Q: What does r2SCAN give for a nickel dopant on an iridium site in LaIrAl2 (R3m) (1 of 16 replaced)?
A: The unit-cell edge length a is 4.356 Å, the c lattice constant is 16.03 Å, the mean distance between the dopant and its 7 nearest neighbours is 2.585 Å and the relative variation of the volume per atom is -0.242 %.

Q: What does r2SCAN give for P substituting for S in Pb6S2Se3Te (C2/m) (25% P)?
A: The unit-cell edge length a is 18.98 Å, the lattice constant b is 4.346 Å, the c lattice constant is 8.723 Å, the mean distance between the dopant and its 6 nearest neighbours is 2.935 Å and the relative variation of the volume per atom is -0.868 %.

Q: What does r2SCAN give for Co4CuAl5 (P4/mmm)?
A: The unit-cell edge length a is 2.823 Å and the c lattice constant is 14.51 Å.

Task: estimate the r2SCAN result for Mg2AgGaSe4 (I-42m).
Answer: unit-cell edge length a 6.011 Å and c lattice constant 11.33 Å

Q: What does r2SCAN give for an aluminum dopant on an indium site in CsCl-type PdIn (1 of 16 replaced)?
A: The unit-cell edge length a is 3.261 Å, the mean distance between the dopant and its 8 nearest neighbours is 2.695 Å and the relative variation of the volume per atom is -1.025 %.

Q: What does r2SCAN give for NiO2F (C2221)?
A: The unit-cell edge length a is 5.229 Å, the lattice constant b is 6.100 Å and the c lattice constant is 4.681 Å.

Q: What does r2SCAN give for ordered Ga0.5Al0.5P (P3m1)?
A: The unit-cell edge length a is 3.856 Å and the c lattice constant is 25.38 Å.

Q: What does r2SCAN give for Pt6Pd5Ga (Immm)?
A: The unit-cell edge length a is 3.896 Å, the lattice constant b is 7.875 Å, the c lattice constant is 11.75 Å, the ρ is 16.32 g cm⁻³, the ⟨d_NN⟩ is 2.742 Å and the separation of the closest pair of atoms is 2.725 Å.

Q: What does r2SCAN give for Ba2MgO3 (C2/c)?
A: The unit-cell edge length a is 5.905 Å, the lattice constant b is 11.41 Å, the c lattice constant is 12.62 Å and the conventional-cell β is 93.00 °.

Experimentally, IrGe (Pnma) has a = 5.611, b = 3.49, c = 6.281 Å (diffraction, on the paper's own axes).
Q: What does r2SCAN give for IrGe (Pnma)?
A: The unit-cell edge length a is 5.565 Å, the lattice constant b is 3.581 Å, the c lattice constant is 6.279 Å, the ρ is 14.06 g cm⁻³, the ⟨d_NN⟩ is 2.478 Å and the separation of the closest pair of atoms is 2.478 Å.

Task: estimate the r2SCAN+D3(BJ) result for a silicon dopant on a phosphorus site in α-CuP2O4H4 (12.5% Si doping).
Answer: unit-cell edge length a 7.039 Å, lattice constant b 5.275 Å, c lattice constant 6.131 Å, mean distance between the dopant and its 4 nearest neighbours 1.558 Å and relative variation of the volume per atom -0.481 %

Task: estimate the r2SCAN result for HfZrMoZn (F-43m).
Answer: unit-cell edge length a 6.646 Å, ρ 9.754 g cm⁻³, ⟨d_NN⟩ 2.878 Å and separation of the closest pair of atoms 2.878 Å

Experiment gives Ni2Ge (P63/mmc) a = 3.95, c = 5.04 Å (NiAs type).
Q: What does PBEsol give for Ni2Ge (P63/mmc)?
A: The unit-cell edge length a is 3.973 Å and the c lattice constant is 5.012 Å.

Q: What does r2SCAN give for a platinum dopant on an iridium site in V2MoIr (Fm-3m) (1 of 8 replaced)?
A: The unit-cell edge length a is 6.063 Å, the mean distance between the dopant and its 8 nearest neighbours is 2.673 Å and the relative variation of the volume per atom is 0.258 %.

Q: What does r2SCAN give for In4Al3As4Sb3 (Imm2)?
A: The unit-cell edge length a is 4.326 Å, the lattice constant b is 4.339 Å and the c lattice constant is 42.87 Å.

Q: What does r2SCAN give for an antimony dopant on a silicon site (site 1 of 6) in PdNi2Si3 (P4mm) (1 of 24 replaced)?
A: The unit-cell edge length a is 3.223 Å, the c lattice constant is 14.55 Å, the mean distance between the dopant and its 10 nearest neighbours is 2.702 Å and the relative variation of the volume per atom is 2.104 %.